Formula	Space group	System	Theory	Remark	Result	experimental value
BiF6In	R-3, no. 148	-	r2SCAN	-	electron band mass 0.66 mₑ	-
boron triiodide	P63/m, no. 176	under an applied pressure of 8 GPa	LDA	-	compression modulus 54 GPa	-
SrNiCuAu	Pm	+0.5% biaxial strain in the (100) plane	PET-OMat-S (machine-learned potential)	-	strain energy 0.300 meV atom⁻¹; avg. in-plane stress (+ = tension) 0.459 GPa	-
MgNi2	Pnma, no. 62	-	r2SCAN	-	density of states within about 0.4 eV of the Fermi energy 0.914 states/eV per atom; G_VRH 58.46 GPa; E_VRH 152.3 GPa; Voigt-Reuss-Hill Poisson ratio ν_VRH 0.302; isotropic aggregate VP 5.695 km/s; shear sound speed (polycrystalline) 3.032 km/s	-
MnSe8Ti	P422, no. 89	-	PBEsol	-	mean atomic volume 20.5 Å³ per atom	-
CuNaSe3Zr	Cmcm, no. 63	-	r2SCAN	-	calculated band-gap energy 0.47 eV	CuNaSe3Zr (Pnma): band gap 1.0 eV (powder, diffuse reflectance)
C10H12N4O5S	P1, no. 1	-	HISS	doubtful	hole effective mass (harmonic mean over directions) 6.194 mₑ	-
montroydite (HgO)	Pnma	+1.5% uniaxial strain along [100]	r2SCAN+D3(BJ)	-	calculated smallest direct gap 1.728 eV	-
BiO6Ru2	P-31m, no. 162	under biaxial strain of +2% in the (0001) plane	OFR2	-	mean atomic volume 12.5 Å³ per atom	-
CuPd2Sn4	R-3m, no. 166	-	HSE06	-	calculated band-gap energy 0.00 eV	-
Co5Ge	P-3m1, no. 164	under an applied pressure of 5 GPa	r2SCAN	-	density of states within about 0.2 eV of the Fermi energy 0.902 states/eV per atom; spin polarization around the Fermi energy -66.85 %; largest local spin magnetic moment μ_spin 2.056 μB	-
FeSi5	I4/mcm, no. 140	under biaxial strain of -3% in the (001) plane	r2SCAN	-	mean atomic volume 12.3 Å³ per atom	-
Hf6Ta	I4/mmm, no. 139	-	PET-MAD-S 1.6 (machine-learned potential)	-	formation enthalpy 0.11 eV per atom	-
C4Ge5Si	Imm2, no. 44	under an applied pressure of 3 GPa	r2SCAN	-	mean atomic volume 13.5 Å³ per atom	-
IrCoSi4	R-3m	-	SCAN	-	density of states within about 0.4 eV of the Fermi energy 0.325 states/eV per atom	-
Al3Ni5	P3m1, no. 156	ISPIN = 1	HSE06	doubtful: it includes the strain energy of another functional's geometry	total energy relative to the FM-initialised calculation 213.1 meV per Ni atom	-
Ni2PtRu6	P-3m1, no. 164	-	LDA	-	density of states within about 0.2 eV of the Fermi energy 1.228 states/eV per atom	-
As2Cu2Ge	I-42d, no. 122	-	PBEsol	-	mean atomic volume 18.3 Å³ per atom	-
As4CaIr4La	P4/mmm, no. 123	ε_biax = +4.5% in the (001) plane, all other strains zero	vdW-DF-cx	-	calculated band-gap energy 0.00 eV	-
AgGaOS	P21/c, no. 14	-	GAM	-	hole effective mass (harmonic mean over directions) 1.262 mₑ; median energy of optical excitations 5.792 eV	-
Bi2CaLi2Na2	R-3m, no. 166	-	PET-MAD-S 1.6 (machine-learned potential)	without LO-TO splitting	highest optical phonon frequency at Γ 336 cm^-1	-
FeCuSbAsSe6	R3	-	PBEsol	-	calculated band-gap energy 0.00 eV	-
Au3Ca2In2Pd	P3m1, no. 156	under biaxial strain of +2% in the (0001) plane	r2SCAN	-	mean atomic volume 22.3 Å³ per atom	-
Ni7SnAl4	P-3m1	-	r2SCAN	-	density of states within about 0.4 eV of the Fermi energy 0.524 states/eV per atom	-
MoNb2W	Fm-3m, no. 225	-	PBEsol+DMFT	-	largest screened d-shell local moment in the paramagnetic phase 0.066 μB; largest instantaneous d-shell moment m_inst 1.747 μB; quasiparticle mass renormalization 1.061	-
Mg8SSe7	P3m1, no. 156	-	PBE0	-	calculated smallest direct gap 4.394 eV	-
γ-silicon nitride	Fd-3m, no. 227	-	HSE06	-	unit-cell edge length a 7.708 Å; calculated density 4.070 g cm⁻³; average nearest-neighbor distance ⟨dNN⟩ 1.798 Å; shortest bond length from Si to its first coordination sphere 1.768 Å; maximum first-shell bond length around silicon 1.871 Å	a = 7.8 Å (γ, powder, X-ray diffraction), density 4.012 g/cm³ (γ (cubic spinel), polycrystal)
BiGa2Mg5	I4/mmm, no. 139	under biaxial strain of +1.6% in the (001) plane	HSE06	-	density of states within about 0.2 eV of the Fermi energy 0.398 states/eV per atom	-
F6KMnV	P312, no. 149	-	PBEsol	-	mean atomic volume 15.9 Å³ per atom	-
Co2B	I4/mcm	spins ferromagnetic	PBEsol	-	unit-cell edge length a 4.901 Å; unit-cell edge length c 4.176 Å; calculated density 8.519 g cm⁻³; average nearest-neighbor distance ⟨dNN⟩ 2.099 Å	Co2B (I4/mcm): a = 5.014, c = 4.219 Å (Guinier powder XRD), density 8100 kg/m³
CoCr	P4/mmm, no. 123	-	mBEEF	-	density of states within about 0.2 eV of the Fermi energy 0.630 states/eV per atom; average electron speed at the Fermi level 4.788 10⁵ m/s	-
VAu4	C2/m	+1% biaxial strain in the (100) plane	LDA	-	net spin moment 0.00 Bohr magnetons per atom	unstrained VAu4 (I4/m): saturation moment per atom 0.2013 μB (pulsed-field magnetization)